Computed values

* Al₃As₃In₄Sb₄ (Imm2): TASK computed E_g^dir 1.058 eV
* sodium magnesium yttrium iodide (NaMgYI₆) (P312): DD-r2SCANH computed E_g 4.92 eV
* fluorite-type PtSn₂ (Fm3̄m), +1.5% biaxial strain parallel to (111): optB88-vdW mean atomic volume 23.7 A^3/atom; vs lab value: unstrained PtSn2 (Fm-3m): volume = 22.19 Å³/atom (diffraction)
* C₂₂H₁₂N₂O₂S (P1̄), pressure: 4 GPa: rVV10 lowest optical phonon frequency at Γ (imaginary shown as negative) 52.62 cm⁻¹
* BGaNa₂O₄ (I4̄): DFT (PBEsol) bulk modulus K 102 GPa
* As₅Ir₂O₁₂ (C2/m): MS1 net magnetization 0.05 Bohr magnetons per atom
* zinc-blende HgO: DFT-LDA formation enthalpy -0.41 eV/atom; vs lab value: HgO (yellow, Pnma): formation enthalpy = -90 kJ/mol, or -0.466 eV/atom (298 K)
* Pd5PbSb (P4/mmm): PET-OMAD-S (machine-learned potential) (remark: without LO-TO splitting) maximum zone-center phonon frequency (no LO-TO splitting) 209 cm⁻¹
* ruthenium palladium phosphide (RuPdP) (F4̄3m): MS1 mean atomic volume 14.1 A^3/atom
* Ba4Sn3Ge9 (Cm): DFT (PBEsol) N(E) within ~0.4 eV of E_F 0.428 states/eV per atom
* Cd₇S₅SeTe (R3m): PET-OMat-S (machine-learned potential) bulk modulus K 48 GPa
* Pd₇Al intermetallic (I4/mmm): EAM (force field) VRH shear modulus G 45.05 GPa, Young's modulus (Voigt–Reuss–Hill average) 124.1 GPa, elastic constant C11 205.5 GPa, elastic constant C12 151.3 GPa, elastic constant C13 150.9 GPa, elastic constant C33 202.9 GPa
* cesium yttrium scandium telluride (Cs₂YScTe₄) (P3̄m1): vdW-DF3-opt2 hole effective mass (harmonic mean over directions) 0.398 m0
* C4OS5 (Pc), at 4 GPa: r2SCAN+D3(BJ) mean atomic volume 15.1 A^3/atom; vs lab value: C4OS5 (Pc) at ambient pressure: volume = 18.66 Å³/atom (294 K, diffraction)
* WCu7 (Fm-3m): PBEsol+SOC N(E) within ~0.2 eV of E_F 0.942 states/eV per atom
* nickel ruthenium tantalum oxide (Ni₂RuTaO₆) (R3): r2SCAN meta-GGA net magnetization 0.10 Bohr magnetons per atom
* ordered Ge₁.₅Si₁.₅N₄ (R3), +1.5% [0001] uniaxial strain: DFT-LDA computed E_g^dir 3.152 eV
* LaCoZn (P-62m): DFT (PBEsol) formation enthalpy -0.14 eV/atom
* IrNi₅ intermetallic (P6̄2m): DFT (PBEsol) N(E) within ~0.2 eV of E_F 1.608 states/eV per atom, spin polarisation in the vicinity of the Fermi level -52.80 %, max. atomic spin moment m_s 0.694 Bohr magnetons
* SeSnTe (P3m1), lattice fixed to that of PtSeTe: rev-vdW-DF2 average nearest-neighbour interatomic distance 2.763 Å, mean distance between the tin site and the 6 closest atoms 2.782 Å
* CoZn6Pd (P4/mmm), at 10 GPa: DFT (PBEsol) N(E) within ~0.2 eV of E_F 0.473 states/eV per atom
* TiPd intermetallic (P4/nmm): r2SCAN meta-GGA bulk modulus K 153 GPa
* Ca₂Cu₃Ge₂P₂Pd (C2), +1.6% biaxial strain parallel to (001): DFT (PBEsol) mean atomic volume 16.6 A^3/atom
* FeCoPtNi intermetallic (Pmmm), -0.5% biaxial strain parallel to (001): EAM (force field) mean atomic volume 11.7 A^3/atom